Calculated properties

Formula & Space group & System & Functional & Remark & Magnetic moment per atom [μ_B/atom] & experiment \\
\hline
La3Fe2N6 & I4/mmm & - & GGA-PBEsol & - & 0.45 & - \\
Heusler Co2MnGa & - & -2.4% [110] uniaxial strain, lateral dimensions fixed & r²SCAN & - & 1.06 & unstrained Co2MnGa (L21 full Heusler (Cu2MnAl type), Fm-3m): saturation moment per atom 1.012 μB (magnetometry) \\
V6AlGa & P-4m2 & - & MS-PBEl & - & 0.36 & - \\
hexagonal FeGe & - & - & GGA-PBEsol & - & 0.65 & FeGe (B20, P213): saturation moment per atom 0.5 μB (bulk, field-saturated helimagnet) \\
MgVO3 & Cmcm & -1% biaxial strain in the (010) plane & DSH & - & 0.20 & - \\
VSi2C3 & Cmc21 & Cmc21 order with 56% unlike pairs & MN15-L & - & 0.17 & - \\
BaMn2F6 & P-31m & with the lattice vectors of SrMn2F6 & GGA-PBEsol & - & 1.11 & - \\
Mn2CoGe & F-43m & pressurized to 16 GPa & mBEEF & doubtful & 0.75 & Mn2CoGe (F-43m) at ambient pressure: saturation moment per atom 0.7475 μB (polycrystal, 5 K, SQUID) \\
DyAuPd4 & F-43m & - & GGA-PBEsol & - & 0.83 & - \\
Ni4AgCu & Amm2 & - & HSE & - & 0.62 & - \\
Ti4NbCo5 & P4/mmm & pressurized to 4 GPa & rMS-RPBEl & doubtful & 0.38 & - \\
FePdSb & P4/nmm & ↑↓↑↓ spin order & DFT-LDA & - & 0.00 & - \\
Fe3Ir2PdNi6 & Pmm2 & with the lattice vectors of Fe3Co2PdNi6 & HSE & - & 1.38 & - \\
Mn2RhSe4 & C2/m & up-up-down spin configuration & r2SCAN+SOC & - & 0.32 & - \\
MnCo2Pb & Fm-3m & -0.75% strain applied along the [001] axis & DFT-LDA & - & 1.26 & - \\
Na2LiTiCl6 & P-3m1 & - & r²SCAN & - & 0.10 & - \\